crystal; symmetry; case; method; mean atomic volume [Å³/atom]; expt.
triclinic rubidium niobate; -; -; r²SCAN; 17.5; volume = 17.24 Å³/atom (diffraction)
monoclinic Lu₈Y₇GaO₃₂; Cm; -; r²SCAN; 12.3; -
hexagonal Zn₂Ag₃Ba; P6/mmm; -; r²SCAN+rVV10; 20.9; -
orthorhombic PdHfSi; Pnma; -; r²SCAN; 16.0; volume = 16.05 Å³/atom (diffraction)
Ti5Sn3; Pnma; no spin; r²SCAN+rVV10; 18.9; Ti5Sn3 (P63/mcm): volume = 19.13 Å³/atom (diffraction)
Ti5Si3C; P63/mcm; -; GGA-PBEsol; 13.5; -
orthorhombic GaAuAg₃; Pnma; -; r²SCAN; 17.1; -
tetragonal ZrScN₂; P4/mmm; -; GGA-PBEsol; 11.4; -
rhombohedral ThLa₂B₆C₃; R3̄m; -; r²SCAN; 12.7; -
orthorhombic Bi₂Se₂S; Pnma; -; r²SCAN+rVV10; 27.0; -
monoclinic Al₁₅Si₈SbSe₈; C2; -; r²SCANh; 23.6; -
monoclinic V₂AgLiO₄F₄; P2/c; -; r²SCAN+rVV10; 11.2; volume = 11.51 Å³/atom (100 K, diffraction)
orthorhombic AlZn₂O₂N; Cmc2₁; -; r²SCAN+rVV10; 11.2; -
monoclinic HgMgF₄; P2₁/c; -; r²SCAN+rVV10; 12.3; -
CuHg2BSe4; I-4; -; r²SCAN+rVV10; 22.1; -
α-europium(II) metaborate; -; -; HSE; 12.5; volume = 12.34 Å³/atom (diffraction)